Computed values

We ran DD-RSH-CAM on nitrous oxide (space group No. 62) (at 4 GPa) and found that its computed smallest valence-to-conduction band gap at the same k-point is 10.58 eV.
We ran CHGNet 0.3.0 (machine-learned potential) on double perovskite NaLa$_2$TaO$_6$ (+1.5% shear strain between [010] and [100]) (remark: without LO-TO splitting) and found that its highest-frequency Γ mode without LO–TO splitting is 649 cm-1.
We ran EAM (force field) on ruthenium (-1.5% uniaxial strain along [0001]) and found that its lowest zone-centre optic mode frequency (negative when imaginary) is 152.5 cm-1.
When nickel diselenide (space group No. 164) (-1.2% biaxial strain in the (0001) plane) is calculated with r²SCAN+D3(BJ), the mean atomic volume is 17.8 Å³ per atom. Experiment gives unstrained NiSe2 (Pa-3) a volume of 17.67 Å³/atom (diffraction).
We ran PET-MAD-S 1.6 (machine-learned potential) on Ra$_3$SrCa$_2$Se$_3$Te$_3$ (space group No. 8) and found that its formation energy per atom is -2.05 eV/atom.
We ran PET-OMat-S+D3(BJ) (machine-learned potential) on Ti$_3$TaNb$_2$W$_3$Al$_3$ (space group No. 44) (+1% biaxial strain in the (001) plane) (remark: without LO-TO splitting) and found that its highest-frequency Γ mode without LO–TO splitting is 343 cm-1.
When ordered AlP$_{0.25}$As$_{0.75}$ (space group No. 115) is calculated with PBEsol+D3(BJ), the m$_h$* (harmonic average over directions) is 0.287 m_e, the polycrystalline shear modulus in the Voigt-Reuss-Hill approximation is 40.86 GPa, the polycrystalline Young's modulus (Hill) is 104.8 GPa, the second-order elastic constant C$_{11}$ is 143.6 GPa and the second-order elastic constant C$_{12}$ is 35.57 GPa.
We ran mBEEF on ordered Zn$_{0.5}$Hg$_{0.5}$SnAs$_2$ (space group No. 82) and found that its mean atomic volume is 26.9 Å³ per atom.
We ran HSE06 on ordered CuIn$_{0.5}$Ga$_{0.5}$Se$_{1.5}$S$_{0.5}$ (space group No. 1) and found that its mean atomic volume is 22.6 Å³ per atom.
We ran rVV10 on Mo$_3$SSe$_5$ (space group No. 156) and found that its lowest zone-centre optic mode frequency (negative when imaginary) is 18.34 cm-1.
We ran PBEsol on Ba4MgTe5 (space group R-3m) and found that its formation energy per atom is -1.56 eV/atom.
We ran PBEsol on ScYSe$_3$ (space group No. 11) (on the lattice of ScBiSe3) and found that its lowest zone-centre optic mode frequency (negative when imaginary) is 40.36 cm-1.
When ordered MgS$_{0.8}$Se$_{0.2}$ (space group No. 160) is calculated with PBEsol, the mean atomic volume is 23.2 Å³ per atom.
When zinc zirconate (space group No. 161) is calculated with r²SCAN, the conduction-band effective mass is 0.51 m_e.
When InAlN2 (space group R3m) (+3% biaxial strain in the (10-10) plane, other dimensions held) is calculated with r²SCAN, the average distance from each atom to its closest neighbor is 1.981 angstrom, the smallest first-neighbour distance of indium is 2.134 angstrom and the largest In–ligand distance in the first coordination shell is 2.245 angstrom.
When AgZn$_2$AlS$_4$ (space group No. 121) is calculated with HSE06, the conduction-band effective mass is 0.22 m_e.
We ran TPSS on zinc-blende manganese telluride (on the lattice of MgTe) and found that its highest spin moment of any atom is 4.388 μ_B. When unstrained MnTe (NiAs type, P63/mmc) is measured, the ordered moment is 5 μB (for Mn).
When ZrZnBi (space group I4/mmm) is calculated with PBEsol, the second-order elastic constant C$_{33}$ is 146.5 GPa, the second-order elastic constant C$_{44}$ is 38.57 GPa, the ν$_{VRH}$ is 0.276, the polycrystalline P-wave velocity is 3.703 km s⁻¹, the shear sound speed (polycrystalline) is 2.059 km s⁻¹ and the θ$_D$ from elastic constants is 243.7 K.
When La$_2$ScSi$_2$ (space group No. 71) is calculated with r²SCAN, the density ρ is 4.883 g cm⁻³, the average distance from each atom to its closest neighbor is 2.838 angstrom, the unit cell dimension a is 4.329 angstrom, the b lattice parameter is 6.062 angstrom, the c is 9.819 angstrom and the average Si-site bond length (3 nearest neighbors) is 2.701 angstrom.
When Rb$_4$CdP$_2$ (space group No. 166) is calculated with r²SCAN-L, the computed smallest valence-to-conduction band gap at the same k-point is 0.975 eV.
We ran PBEsol on chalcostibite copper antimony disulfide (-0.8% biaxial strain in the (001) plane) and found that its strain energy E$_s$ is 0.870 meV per atom and its avg. in-plane stress (+ = tension) is -0.882 GPa.
We ran BEEF-vdW on Cu2CdSiSeTe3 (space group Cm) and found that its computed smallest valence-to-conduction band gap at the same k-point is 0.229 eV.
We ran PET-OMat-S (machine-learned potential) on In6PAs4Sb (space group P3m1) and found that its polycrystalline shear modulus in the Voigt-Reuss-Hill approximation is 22.22 GPa, its polycrystalline Young's modulus (Hill) is 57.44 GPa, its second-order elastic constant C$_{11}$ is 77.47 GPa, its second-order elastic constant C$_{12}$ is 34.49 GPa, its second-order elastic constant C$_{13}$ is 24.09 GPa and its second-order elastic constant C$_{33}$ is 95.28 GPa.
When Ba3Sc2Cu2O5S2 (space group I4/mmm) is calculated with r²SCAN+D3(BJ)-ATM, the formation energy per atom is -2.70 eV/atom.
When ordered In$_{0.75}$Ga$_{0.25}$Te$_{0.5}$Se$_{0.25}$S$_{0.25}$ (space group No. 8) is calculated with PET-OMat-S+D3(BJ) (machine-learned potential), the mean atomic volume is 30.8 Å³ per atom.
When TiAuGa (space group No. 216) (-1.2% biaxial strain in the (001) plane) is calculated with PBEsol, the computed smallest valence-to-conduction band gap at the same k-point is 0.833 eV.
When ordered LiAgSe$_{0.25}$S$_{0.75}$ (space group No. 8) is calculated with vdW-DF-C09, the mean atomic volume is 18.2 Å³ per atom.
When cubic Laves phase LaCo$_2$ is calculated with PBEsol, the mean atomic volume is 15.2 Å³ per atom.
When Ca$_4$Ta$_2$O$_9$ (space group No. 176) is calculated with r²SCAN+rVV10, the formation energy per atom is -3.35 eV/atom.
We ran HSE06 on Ag$_2$Pd$_2$AuSn (space group No. 1) and found that its formation energy per atom is -0.29 eV/atom.
We ran r²SCAN on RuPdP (space group No. 216) and found that its formation energy per atom is -0.53 eV/atom.
When Sc2CF2 (space group R-3m) is calculated with HSE06+D3(BJ), the mean atomic volume is 12.7 Å³ per atom.